lead(II) sulfide (PbS) (P2₁/m), at 3 GPa / r2SCAN / mean atomic volume: 27.3 Å³ per atom; vs observed: PbS (Fm-3m) at ambient pressure: volume 26.06 Å³/atom (250 K, diffraction)